compound, symmetry, case, observed, functional, remark, result
Ta7Pt6, R-3m, -, -, LDA, doubtful: it includes the strain energy of another functional's geometry, formation energy from the elements -0.49 eV atom⁻¹
L1₂-ordered Pt3Ag, -, +0.75% uniaxial strain parallel to [111], unstrained Pt3Ag (Pm-3m): volume 14.83 Å³/atom (diffraction), PBEsol, -, mean atomic volume 15.3 A^3/atom
AlAsSiS, P3m1, -1% biaxial strain parallel to (0001), -, r²SCAN+D3(BJ), -, orientationally averaged effective hole mass (harmonic average) 0.513 m₀; median of the optical transition energies 5.230 eV; strain energy 2.328 meV per atom; average in-plane stress (tensile positive) -1.661 GPa
InGeTe2, Imma, -, -, r²SCAN, -, mean atomic volume 28.4 A^3/atom
H8As2ClF, F-43m, -, -, PET-MAD-S 1.6+D3(BJ) (machine-learned potential), -, formation energy from the elements -0.19 eV atom⁻¹
In2B3N4As, Imm2, +4.5% biaxial strain parallel to (001), -, r²SCAN+D3(BJ), "doubtful: the k-mesh, or the interpolation on it, may be too coarse", electronic density of states near the Fermi level (within about 0.2 eV) 0.215 states/eV per atom
ordered In0.5Al0.5N, C2/m, -, -, r²SCAN, -, "a-axis length 10.24 angstrom; b 3.080 angstrom; c-axis length 5.445 angstrom; ρ 6.670 g/cc; mean nearest-neighbor separation 2.127 angstrom; ∠(a, c) of the conventional cell 100.0 °"
CaMg2Ir, Cmcm, "+1% biaxial strain in (001), no Poisson relaxation", -, r²SCAN, -, mean nearest-neighbor separation 2.795 angstrom; minimum first-shell distance around Ir 2.716 angstrom; longest Ir bond length in the first coordination shell 3.079 angstrom
SrCaCo4As4, I422, -, -, r²SCAN+rVV10, -, formation energy from the elements -0.30 eV atom⁻¹
UNi4Zn, F-43m, +1.6% biaxial strain parallel to (001), -, PBEsol, -, spectral reflectance at 589 nm 60.74 %; refractive index at 589 nm 3.703; Im(ñ) at 589 nm 3.951; refractive index at 193 nm 1.319; Im(ñ) at 193 nm 2.488
Fr3CuAg2As2, C2/m, -, -, r²SCAN+D4+SOC, doubtful: it includes the strain energy of another functional's geometry, formation energy from the elements -0.35 eV atom⁻¹
VTaMnGe, F-43m, -, -, SOGGA, -, frequency of the lowest Γ-point optical mode (negative values denote imaginary frequencies) 163.6 cm-1
MnFe2Al, P4/mmm, lattice fixed to that of MnFe2Ga, unstrained MnFe2Al (Fm-3m): saturation moment per atom 0.395 μB (magnetization), PBEsol, -, magnetization M 1.47 μB per atom
L21 Ni2CuSn, -, -, -, HSEsol, -, calculated band-gap energy 0.00 eV
NaLaO2, I41/amd, -, -, MACE-MPA-0 (machine-learned potential), -, mean atomic volume 16.6 A^3/atom
Cu2SiSe3, Cm, Imm2 order, -, r²SCAN, -, mean atomic volume 20.7 A^3/atom